Formula & Symmetry & System & Method & Remark & Result & measured \\
\hline
monoclinic W2MoS3Se3 & Cm & - & MACE-MPA-0+D3(BJ) (machine-learned potential) & - & volume 19.0 Å3/atom & - \\
tetragonal La2Y2Sc3AlO12 & P-4 & - & MACE-MPA-0 (machine-learned potential) & doubtful: the cell and its end members may not have kept one structure & enthalpy of mixing ΔH_mix from the I-42m end members LaYAl2O6 and LaYSc2O6 11.65 meV/atom & - \\
hexagonal La2Al2I(11-20) surface & P6_3/mmc & 8.7 Å thin film & PBEsol & - & surface energy per unit area 0.98 J/m2 & - \\
cubic Sr2NiWO6 & - & - & SCAN & - & volume 12.2 Å3/atom & Sr2NiWO6 (I4/m): volume 12.22 Å³/atom (diffraction) \\
orthorhombic W3VS8 & Pmm2 & - & PBE+D3(BJ) & - & formation energy -0.95 eV per atom & - \\
tetragonal NbH(001) surface & I4/mmm & 9.8 Å thin film & LDA & - & theoretical bandgap energy 0.00 eV & - \\
trigonal InGa2As2Sb(11-20) surface & P3m1 & 4.3 Å thin film & HSE06+D3(BJ) & - & theoretical minimum direct energy gap 2.206 eV & - \\
monoclinic NbVO5(010) surface & Cm & 3.7 Å thin film & LDA & doubtful: it includes the strain energy of another functional's geometry & surface energy per unit area 0.66 J/m2 & - \\
hexagonal ScAl2N3 & P6_3mc & - & PBEsol & - & cell parameter a 3.235 Å; lattice parameter c 15.42 Å & - \\
Al7P4As3 & R3m & neutral As vacancy (site 3 of 3), 42-atom cell, from the pure elements & PBEsol+D3(BJ) & doubtful: it includes the strain energy of another functional's geometry & formation energy 4.05 eV & - \\
tetragonal MoGeSi(110) surface & I4mm & 9.2 Å thin film & PBEsol & - & ⟨d_NN⟩ 2.553 Å; vertical distance between the film's topmost and bottommost nuclei 7.092 Å; separation of the closest pair of atoms 2.502 Å & - \\
tetragonal PtNiSi2 & P4mm & neutral missing Si atom (next to 2 Ni, 4 Pt and 4 Si), supercell of 32 atoms & PBEsol & - & density of electronic states g(E) within roughly 0.4 eV on either side of the Fermi level 0.191 states/eV per atom & - \\
rhombohedral HfSiC2 & R3m & - & PET-OMAD-S (machine-learned potential) & - & volume 13.0 Å3/atom & - \\
rhombohedral Mg5Au & R32 & Ag-for-Au substitution, substituted fraction x = 1/4 & rVV10 & doubtful & density of electronic states g(E) within roughly 0.4 eV on either side of the Fermi level 0.343 states/eV per atom & - \\
Co2AgCu & Cm & - & PBEsol & - & density of electronic states g(E) within roughly 0.2 eV on either side of the Fermi level 0.899 states/eV per atom; Fermi-surface average of v_F 2.935 10⁵ m/s; spin polarisation in the vicinity of the Fermi level -62.93 %; highest spin moment of any atom 1.655 Bohr magnetons & - \\
AlBN2 & - & thin film exposing the (11-20) face, thickness ≈ 8 Å, indexed as {110} in the underlying cubic cell, Sc substituted for the outermost Al & PBEsol0 & - & IP 4.05 eV & - \\
trigonal SnO2(0001) surface & P3_221 & 8.5 Å thin film & HSE06@PBE & - & electron affinity 5.62 eV & SnO2 (P42/mnm): electron affinity 4.3 eV \\
InAlPSb & R3m & (11-20) surface, 6.5 Å film & PW91 & - & theoretical bandgap energy 0.49 eV & - \\
orthorhombic Pd2GeSi(010) surface & Pmn2_1 & 11.6 Å thin film & r²SCAN & doubtful: it includes the strain energy of another functional's geometry & surface energy per unit area 1.38 J/m2 & - \\
bcc Fe(001) surface & - & 4.3 Å thin film & r²SCAN & - & density of electronic states g(E) within roughly 0.2 eV on either side of the Fermi level 0.974 states/eV per atom; spin polarisation in the vicinity of the Fermi level -62.90 %; highest spin moment of any atom 3.200 Bohr magnetons & - \\
inverse Heusler Mn2RuSi(110) surface & - & 4.0 Å thin film & PBEsol & - & WF 4.67 eV & - \\
hexagonal YN & P6_3/mmc & neutral missing Y atom, supercell of 48 atoms & HSE06 & - & highest spin moment of any atom 0.153 Bohr magnetons & - \\
monoclinic Mg3CdF8 & P2/m & - & HSE06 & - & theoretical max. energy gap near E_F 7.062 eV; theoretical E_gap (HOMO-LUMO) 7.062 eV & - \\
HfZrSe4 & - & sheet & HSE06 & - & electron affinity 4.92 eV & - \\